Benchmark for LaBr2 (P63/mmc)

Volume
- calculated, DFT (PBE): 39.01 Å³/atom
- lab: 33.71 Å³/atom (diffraction)